{"formula": "cubic perovskite O3RuSr", "experiment": "O3RuSr (Pnma): volume 12.08 Å³/atom (diffraction)", "xc": "DFT (LDA)", "atomic volume [Å³ per atom]": 11.6}
{"formula": "L10 CoPt", "case": "at 1.5 GPa", "experiment": "CoPt (P4/mmm) at ambient pressure: net moment 1.2 μB/atom", "xc": "DFT-PBEsol", "net spin moment [μB/atom]": 1.10}
{"formula": "Ruddlesden-Popper Ba2O4Sn", "case": "-1.5% (001) biaxial strain", "experiment": "unstrained Ba2O4Sn (I4/mmm): volume 16.17 Å³/atom (diffraction)", "xc": "DFT-PBEsol", "atomic volume [Å³ per atom]": 16.1}
{"formula": "tetragonal thorium indium hydride (Th2InH4)", "sg": "I4/mcm, tetragonal", "case": "with the lattice vectors of Th2AlH4", "xc": "DFT-r2SCAN", "mean nearest-neighbour (NN) spacing [angstrom]": 2.210, "average distance from the In site to its 18 nearest neighbors [angstrom]": 3.191}
{"formula": "monoclinic sodium chromium fluoride (Na2CrF5)", "sg": "C2/c, monoclinic", "xc": "PBE+U", "maximum site-projected spin moment [Bohr magnetons]": 2.910}
{"formula": "tetragonal CuP2Si", "sg": "I-42d, tetragonal", "case": "-1.2% (001) biaxial strain", "xc": "PET-OMat-S (machine-learned potential)", "atomic volume [Å³ per atom]": 17.9}
{"formula": "orthorhombic scandium indium gallium nitride (Sc2InGaN4)", "sg": "Cmmm, orthorhombic", "xc": "GW (G0W0 from PBE)", "computed smallest direct gap [eV]": 0.826}
{"formula": "trigonal CsLiOS", "sg": "P3m1, trigonal", "xc": "GW (G0W0 from PBEsol)", "computed electronic band gap [eV]": 2.44}
{"formula": "trigonal MgN2Si", "sg": "P3m1, trigonal", "experiment": "MgN2Si (Pna21): shear modulus 113 GPa (powder), Young's modulus 281 GPa (powder)", "xc": "DFT-PBEsol", "G_VRH [GPa]": 82.43, "E_VRH [GPa]": 210.8, "stiffness matrix element C11 [GPa]": 298.0, "stiffness matrix element C12 [GPa]": 110.7, "stiffness matrix element C13 [GPa]": 71.69}
{"formula": "hexagonal Ca-Cu-Ni-Sn compound Ca3Cu7NiSn4", "sg": "P63mc, hexagonal", "xc": "DFT-PBE", "net spin moment [μB/atom]": 0.00}
{"formula": "monoclinic strontium ruthenium zinc oxide (Sr6Ru2ZnO12)", "sg": "C2/m, monoclinic", "case": "-1.2% (001) biaxial strain", "xc": "DFT-PBEsol", "longest Sr–neighbour distance in the first coordination sphere [angstrom]": 2.852, "lattice strain Δd/d_0 of the (001) planes [%]": 0.980}
{"formula": "monoclinic hafnium vanadium silicide (HfV3Si4)", "sg": "Pm, monoclinic", "xc": "DFT-PBEsol", "volumetric mass density [g/cm3]": 6.585, "mean nearest-neighbour (NN) spacing [angstrom]": 2.453, "lattice parameter along the a axis [angstrom]": 4.891, "lattice constant b [angstrom]": 3.677, "c [angstrom]": 6.223, "conventional unit-cell parameter β [deg]": 91.46}
{"formula": "BaSrTi2O6", "sg": "Fm-3m", "case": "+1.5% uniaxial strain along [111]", "xc": "CHGNet 0.3.0 (machine-learned potential)", "frequency of the lowest Γ-point optical mode (negative values denote imaginary frequencies) [cm⁻¹]": -211.7}
{"formula": "marcasite-type OsP2", "sg": "Pnnm", "case": "+0.8% uniaxial strain along [010]", "experiment": "unstrained OsP2 (C18, Pnnm): band gap 1.2 eV", "xc": "GW (G0W0 from PBE)", "computed electronic band gap [eV]": 0.92}
{"formula": "Cs2CdSe2O6", "sg": "R-3m", "xc": "DFT-r2SCAN", "formation enthalpy [eV per atom]": -1.43}
{"formula": "trigonal ClSc3Si2", "sg": "P-3m1, trigonal", "xc": "rSCAN", "remark": "doubtful: it includes the strain energy of another functional's geometry", "formation enthalpy [eV per atom]": -0.97}